Simulation summary

When SnSe (Fm-3m) is measured, the volume is 27.27 Å³/atom (diffraction). When rocksalt tin monoselenide in Fm-3m is calculated with DFT (PBEsol), the mean atomic volume is 26.2 Å³/atom.

When Au_Fe in FeMnTi2 in P4/mmm (under +1.5% of biaxial strain in the (001) plane, 1 in 8) is calculated with DFT (PBE), the lattice parameter along the a axis is 3.012 Å, the unit-cell parameter c is 5.949 Å, the average bond length at the dopant site (8 nearest neighbors) is 2.705 Å and the relative change in volume per atom is 0.867 %.

We ran r2SCAN+D3(BJ) on a two-dimensional crystal of ordered H2Mg0.5Cd0.5O2 in C2/m (1 layer) (remark: doubtful) and found that its directional harmonic mean hole mass ⟨1/m_h*⟩⁻¹ is 1.208 m_e.

When a neutral S vacancy (site 2 of 3) in MnNiP2S6 in C2 (30-atom cell, from the pure elements) is calculated with PET-OMat-S (machine-learned potential) (remark: doubtful: it includes the strain energy of another functional's geometry), the defect formation enthalpy ΔH_f is 0.67 eV.

We ran vdW-DF-cx on ordered In0.75Ga0.25Sb in Cm (remark: doubtful: it includes the strain energy of another functional's geometry) and found that its E_f is -0.07 eV per atom.

When In_Zr in ordered Ba0.5Sr0.5Hf0.5Zr0.5O3 in P4/mmm (1 in 4) is calculated with DFT (PBE) (remark: doubtful: it includes the strain energy of another functional's geometry), the substitution energy E_sub is 7.83 eV.

When TiVGe4 in F222 is calculated with DFT (PBEsol), the mean atomic volume is 14.8 Å³/atom.

When InKS2 in R-3m is calculated with HSE06@PBE, the computed largest gap near E_F is 2.854 eV and the computed HOMO-LUMO gap is 2.854 eV.

When barium pernitride (010) in C2/c (6.5 Å film) is calculated with PET-MAD-S 1.6 (machine-learned potential), the surface energy γ is 0.65 J/m².

When Cu substituting for Zn (site 2 of 3) in BeZn3O4 in Cm (16.7% Cu) is calculated with DFT (PBE), the total magnetic moment per cell is 1 μB and the highest spin magnetic moment among all atomic sites is 0.547 μB.

When ordered Hf0.5Zr0.375Ti0.125S2 in P-3m1 is calculated with DFT (LDA) (remark: doubtful: it includes the strain energy of another functional's geometry), the mixing energy relative to HfZrS4 and HfTiS4 in the P-3m1 structure is 2.125 meV per atom.

We ran DFT (PBEsol) on ordered LiTa0.5Nb0.5O3 in R-3 and found that its single-crystal elastic constant C13 is 103.6 GPa, its single-crystal elastic constant C33 is 284.4 GPa, its single-crystal elastic constant C44 is 111.3 GPa, its ν (Hill average) is 0.226, its longitudinal sound speed in the polycrystalline material is 6.817 km/s and its transverse wave speed c_T in a polycrystalline solid is 4.057 km/s.